{"compound": "C₄Cl₃CoO₄Ge", "space_group": "R3, #146", "system": "at a pressure of 1 GPa", "method": "DD-RSH-CAM", "calculated Eg (direct) [eV]": 7.141}
{"compound": "Nb5Mo3", "space_group": "P4/mmm", "system": "at 20 GPa", "method": "r2SCAN", "relative change in volume ΔV/V0 [%]": -7.806}
{"compound": "TaNb2Si2", "space_group": "P4/mbm", "system": "+1.6% biaxial strain in the (110) plane", "method": "MACE-MPA-0 (machine-learned potential)", "volume [Å3/atom]": 16}
{"compound": "TaRuCoCu", "space_group": "Pmmm, #47", "method": "PBEsol", "ΔEf [eV per atom]": -0.2}
{"compound": "K3AsP2", "space_group": "C2/c", "method": "LDA", "calculated Eg (direct) [eV]": 0.520}
{"compound": "Hf₂NbSe₆", "space_group": "C2/m, #12", "method": "rev-vdW-DF2", "⟨d⟩ from the Nb site to its 6 NNs [Å]": 2.627}
{"compound": "CoAl₂SO₈", "space_group": "Cmmm, #65", "method": "HSE06", "magnetic moment [Bohr magnetons per atom]": 0.1}
{"compound": "Ga₂Te₅ (digallium pentatelluride)", "space_group": "I4/m, #87", "system": "[001], [100] shear strain component = +2.25%", "method": "HSE06", "calculated band gap Eg [eV]": 1.6, "expt.": "Ga2Te5 (I4/m): smallest direct gap = 1.36 eV (film, optical absorption corrected for scattering)"}
{"compound": "CuAg", "space_group": "Pmma", "method": "r2SCAN", "calculated density [g/cc]": 9.840, "average nearest-neighbour interatomic distance [Å]": 2.652, "lattice parameter a [Å]": 4.450, "b [Å]": 2.812, "cell parameter along the c axis [Å]": 4.624, "⟨d⟩ from the Cu site to its 12 NNs [Å]": 2.731, "expt.": "CuAg (amorphous): density = 9.75 g/cm³ (metallic glass)"}
{"compound": "Cu₂ZnGeSe₄ (CZGeSe)", "space_group": "I-4, #82", "method": "HSE06", "volume [Å3/atom]": 22, "expt.": "Cu2ZnGeSe4 (I-42m): volume = 21.73 Å³/atom (diffraction)"}
{"compound": "VAu₂", "space_group": "Cmcm, #63", "system": "(001) in-plane biaxial strain of -1%", "method": "r2SCAN", "magnetic moment [Bohr magnetons per atom]": 0.0}
{"compound": "Mn2ZrCSi", "space_group": "Cmcm", "system": "spins alternating (100) planes", "method": "PBEsol", "magnetic moment [Bohr magnetons per atom]": 0.0}